DFT results

- monoclinic nickel thiophosphate (C2/m, No. 12): rev-vdW-DF2 mean atomic volume 18.1 Å³/atom
- triclinic C$_4$H$_8$N$_3$O$_4$P (P1, No. 1), under an applied pressure of 4.5 GPa: rVV10 mean atomic volume 8.0 Å³/atom [observed: C4H8N3O4P (P1) at ambient pressure: volume = 9.61 Å³/atom (293 K, diffraction)]
- cubic WRh$_7$ (Fm$\bar{3}$m, No. 225): GFN1-xTB (tight binding) mean atomic volume 14.4 Å³/atom
- rhombohedral Ga$_3$AlN$_3$P (R3m, No. 160), biaxial ε$_∥$ = -1%, (0001) plane: HSE mean atomic volume 12.9 Å³/atom